## CuGaBTe₄ (space group I4̄, tetragonal), under uniaxial strain of -3% in the [001] direction
PBE results
computed band gap Eg: 0.00 eV

## ordered Cd₀.₂Hg₀.₄Zn₀.₄Te (space group Imm2, orthorhombic), under uniaxial strain of +0.75% in the [100] direction
PBEsol results
wavenumber of the lowest-lying optical phonon at the Brillouin zone centre (negative if imaginary): 18.62 cm-1

## ordered InP₀.₃₇₅As₀.₆₂₅ (space group Pm, monoclinic), Pm site ordering, fraction of unlike pairs = 42%
PBEsol results
relative energy taking the Amm2 atomic ordering with 42% unlike-species pairs as zero: 0.079 meV/atom

## rhombohedral WS₂, at 1.5 GPa
PBE+D3(BJ) results
ΔV/V0: -2.603 %

## ordered Hg₀.₅Zn₀.₅Se (space group P3m1, trigonal), under uniaxial strain of +2% in the [0001] direction
Stillinger-Weber (force field) results
remark: without LO-TO splitting
highest Γ-point phonon frequency: 313 cm-1

## ordered Hf₀.₇₅Ti₀.₂₅O₂ (space group Cmmm, orthorhombic), same cell size and shape as Hf₃ZrO₈
r²SCAN results
remark: without LO-TO splitting
highest Γ-point phonon frequency: 684 cm-1

## ordered WS₁.₂₅Se₀.₇₅ (space group P3m1, trigonal), -0.5% biaxial strain parallel to (0001)
vdW-DF-cx results
computed band gap Eg: 0.73 eV

## ScGaO3 (space group C2/m)
SevenNet-l3i5 (machine-learned potential) results
incompressibility: 144 GPa

## Co₂GaSn (space group P4/mmm, tetragonal), at 6 GPa
PBE results
average Fermi velocity: 4.778 10⁵ m/s
highest spin magnetic moment among all atomic sites: 0.698 Bohr magnetons

## ordered Sn₀.₂₅Si₀.₇₅O₂ (space group Fmm2, orthorhombic)
PBE results
E_form: -2.30 eV/atom

## ordered GeSe₀.₅Te₀.₅, 2D sheet
rev-vdW-DF2 results
unit-cell edge length a: 4.089 angstrom
length of lattice vector b: 4.287 angstrom
average nearest-neighbor distance ⟨dNN⟩: 2.653 angstrom
distance between the outermost atomic planes: 8.766 angstrom

## Ta₂O₅ (space group Cmmm, orthorhombic)
PBE results
orientationally averaged effective hole mass (harmonic average): 2.119 m_e

## SrMgTi₂O₆ (space group P4mm, tetragonal)
r²SCAN results
remark: doubtful: it includes the strain energy of another functional's geometry
E_form: -3.25 eV/atom

## PbHgSeTe (space group R3m, rhombohedral)
PET-OMAD-S (machine-learned potential) results
remark: without LO-TO splitting
highest Γ-point phonon frequency: 148 cm-1

## CaZr₄O₈ (space group R3̄m, rhombohedral)
vdW-DF results
remark: doubtful: it includes the strain energy of another functional's geometry
E_form: -3.22 eV/atom

## Gd₁₂Co₆Sn (space group Im3̄, cubic)
PBE+U results
unit-cell edge length a: 9.831 angstrom

## ordered In₀.₅Ga₁.₅O₃ (space group R3, rhombohedral), under uniaxial strain of +2.4% in the [0001] direction, other dimensions fixed
PBE results
E_strained − E_unstrained: 5.115 meV/atom
axial stress under uniaxial loading (tensile positive): 6.265 GPa

## Cr₂Ni₃Zn (space group P4/mmm, tetragonal)
PBE results
electronic density of states near the Fermi level (within about 0.4 eV): 1.007 states/eV per atom

## ordered Zr₀.₅Hf₀.₅N (space group P4/mmm, tetragonal), same cell size and shape as ZrTiN₂
MACE-MPA-0 (machine-learned potential) results
remark: without LO-TO splitting
highest Γ-point phonon frequency: 549 cm-1

## In3Ga2AlSb6 (space group C222)
PBEsol results
atomic volume: 31.6 Å³ per atom

## TiNbCo₄ (space group F4̄3m, cubic)
LDA results
electronic density of states near the Fermi level (within about 0.2 eV): 1.584 states/eV per atom
highest spin magnetic moment among all atomic sites: 0.000 Bohr magnetons

## WTeMo₂O₁₂ (space group P4, tetragonal)
PBEsol results
remark: doubtful
orientationally averaged effective hole mass (harmonic average): 1.818 m_e

## ScGe₂GaTe₅ (space group P3m1, trigonal)
LDA results
atomic volume: 26.1 Å³ per atom

## Fe3NiB2 (space group Fmm2)
PBEsol results
atomic volume: 8.7 Å³ per atom

## Zr₂CN (space group R3̄m, rhombohedral), under uniaxial strain of -1.5% in the [112̄0] direction
PBEsol results
electronic density of states near the Fermi level (within about 0.2 eV): 0.252 states/eV per atom
average Fermi velocity: 8.199 10⁵ m/s
E_strained − E_unstrained: 3.829 meV/atom
axial stress under uniaxial loading (tensile positive): -6.587 GPa

## Hf₂ZrS₂Se₄ (space group Cm, monoclinic)
r²SCAN+D3(BJ) results
E_form: -1.67 eV/atom

## Hf₃N₂O₃ (space group Cmc2₁, orthorhombic)
MACE-MPA-0 (machine-learned potential) results
atomic volume: 14.2 Å³ per atom

## ScAl3N4 (space group P-43m), on the lattice of GaAl3N4
PBE results
ε(0): 9.5
observed: Sc0.25Al0.75N (alloy, wurtzite, P63mc): static permittivity 22 (film, along c, 300 K, capacitance-voltage)

## CuTiN2 (space group P63/mmc)
PBEsol results
remark: doubtful
electronic density of states near the Fermi level (within about 0.2 eV): 0.721 states/eV per atom

## YScN2 (space group P3m1), +3% uniaxial strain along [0001]
PET-MAD-S 1.6 (machine-learned potential) results
atomic volume: 13.3 Å³ per atom

## ordered Zn₂Sn₀.₅Si₀.₅O₄ (space group F4̄3m, cubic)
PBEsol results
remark: doubtful
orientationally averaged effective hole mass (harmonic average): 2.319 m_e

## MgF2 (space group P3121)
r²SCAN0 results
computed minimum direct band gap: 9.859 eV
observed: MgF2 (P42/mnm): optical gap 11.8 eV (single crystal, approximate one-photon absorption edge)